formula & space group & system & method & remark & result & lab value \\
\hline
PtPd3Al3Si & R3 & Ga substituting for Pt, 1 in 4 & GGA-PBEsol & - & substitution energy 3.03 eV & - \\
(1 1 0)-oriented MgPd2Ga surface & Fm-3m & film thickness 4.4 Å & GGA-PBEsol & - & density of states within about 0.2 eV of the Fermi level 0.491 states/eV per atom & - \\
Ag2Al2S2TeSe & P1 & - & GGA-PBEsol & - & volume 23.6 Å³/atom & - \\
Cu4Hg2Si2Te3S5 & Pm & - & r²SCAN & - & energy of mixing from Cu2HgSiS4 and Cu2HgSiTe4 in the Pmn21 structure 49.86 meV/atom & - \\
(10-10)-oriented CaMgAl surface & P-62m & film thickness 20.3 Å & r²SCAN & - & surface energy 0.96 J/m2 & - \\
(1 0 0)-oriented NiHfAs2 surface & P4/nmm & film thickness 9.5 Å & HSE & doubtful: it includes the strain energy of another functional's geometry & surface energy 1.42 J/m2 & - \\
MgNi4O8 & R-3m & - & PBEsol+DMFT & not the ground state & largest lasting moment of a d shell in the paramagnet 1.813 μB; largest instantaneous moment of a d shell 1.868 μB & - \\
(1 1 0)-oriented YScAgCu surface & F-43m & film thickness 4.8 Å & r²SCAN & - & surface energy 1.10 J/m2 & - \\
ZnSnO3 & R32 & - & r2SCAN+rVV10 & - & computed widest gap near the Fermi level 1.870 eV; computed gap between filled and empty levels 1.870 eV & ZnSnO3 (R-3): band gap = 3.7 eV (powder, optical absorption) \\
(1 1 0)-oriented CdSn4Te5 surface & I4/mmm & film thickness 9.4 Å & HSE & - & computed smallest direct gap 0.560 eV & - \\
HfZrMo & I4mm & - & MACE-MPA-0 (machine-learned potential) & - & formation energy 0.00 eV/atom & - \\
(10-11)-oriented Co2AgSn4 surface & R-3m & film thickness 10.7 Å & HSE & doubtful: it includes the strain energy of another functional's geometry & surface energy 1.01 J/m2 & - \\
Zn4Si3GeO12 & R3 & - & HSE & - & computed band gap 5.22 eV & - \\
Sb2Se3 & - & S-for-Se substitution (SSe) (site 1 of 2) in a sheet, site fraction 1/18 & GGA-PBEsol & doubtful: the result may have an error that comes from the set-up or the analysis & ionization energy 4.97 eV & - \\
InGa3N4 & R3m & Cd substituting for In, 1 in 4 & HSE & doubtful: it includes the strain energy of another functional's geometry & substitution energy 2.61 eV & - \\
MgCdZn3O5 & Cm & neutral O vacancy (VO) (site 4 of 5), 30-atom supercell, referenced to the pure elements & optB88-vdW & doubtful: it includes the strain energy of another functional's geometry & formation energy 3.86 eV & - \\